Calculated properties

At the DFT (LDA) level, monoclinic MgAl₂Se₃S (space group Cm, monoclinic) shows an average volume per atom of 23.3 Å³ per atom.

According to DFT (r2SCAN), δ1-MoN has a bulk modulus B of 370 GPa. Experimentally, MoN (hexagonal delta, P63mc) has a bulk modulus of 335 GPa (powder, synchrotron XRD in diamond-anvil cell).

According to DFT (r2SCAN), hexagonal BaSi₂ (space group P6/mmm, hexagonal) ((112̄0) in-plane biaxial strain of -1%) has a density of states N(E) averaged over approximately EF ± 0.2 eV of 0.579 states/eV per atom, a mean carrier speed at the Fermi energy of 5.815 10⁵ m/s, an E_strain of 0.568 meV atom⁻¹ and a direction-averaged in-plane stress σip (positive for tension) of -0.619 GPa.

At the hybrid DFT (HSE06) level, orthorhombic AgAu₂PSe₄ (space group I222, orthorhombic) (under an applied pressure of 1.5 GPa) shows a theoretical Eg^dir of 1.606 eV.